PET-MAD-S 1.6 (machine-learned potential) predicts that scandium niobate (ScNbO₄) (space group Cmc2₁) ((001)-plane biaxial strain: +1.6%) (remark: without LO-TO splitting) has a top zone-centre optical mode of 915 1/cm.
DFT (r2SCAN) gives In5As2Sb3 (space group Imm2) (-4.5% biaxial strain in the (001) plane) (remark: without LO-TO splitting) a top zone-centre optical mode of 222 1/cm.
MACE-MPA-0 (machine-learned potential) gives Al₆CuSi₂ (space group P6̄2m) (remark: without LO-TO splitting) a top zone-centre optical mode of 338 1/cm.
SG4 gives B₅N₃PAs (space group Imm2) (remark: without LO-TO splitting) a top zone-centre optical mode of 1010 1/cm.
DFT (PBEsol) gives Mo₃RuCN (space group Imm2) (remark: without LO-TO splitting) a top zone-centre optical mode of 677 1/cm.
DFT (PBEsol) gives CuPt-ordered GaAlAs2 (space group R3m) (remark: without LO-TO splitting) a top zone-centre optical mode of 352 1/cm.
DFT (PBEsol) predicts that CuAu-ordered Ga₀.₅Al₀.₅N (12 GPa) (remark: without LO-TO splitting) has a top zone-centre optical mode of 734 1/cm.
When unstrained SnS2 (P-3m1) is measured, the highest zone-centre phonon is 339 cm⁻¹ (single crystal, room-temperature far-infrared reflectivity). PET-MAD-S 1.6+D3(BJ) (machine-learned potential) predicts that tin disulfide (SnS₂) (space group R3̄m) (+1.6% (0001) biaxial strain, out-of-plane dimension fixed) (remark: without LO-TO splitting) has a top zone-centre optical mode of 360 1/cm.
DFT (PBEsol) gives K2PCl5 (space group I4mm) (remark: without LO-TO splitting) a top zone-centre optical mode of 480 1/cm.
DFT (PBEsol) predicts that RbLiS (space group P-6m2) (remark: without LO-TO splitting) has a top zone-centre optical mode of 386 1/cm.
PET-OMat-S (machine-learned potential) gives B₄PAsSb₂ (space group Pmm2) (remark: without LO-TO splitting) a top zone-centre optical mode of 680 1/cm.
PET-OMat-S+D3(BJ) (machine-learned potential) predicts that ZnIn2SnN4 (space group I-4) (+6.75% shear strain between [100] and [001]) (remark: without LO-TO splitting) has a top zone-centre optical mode of 603 1/cm.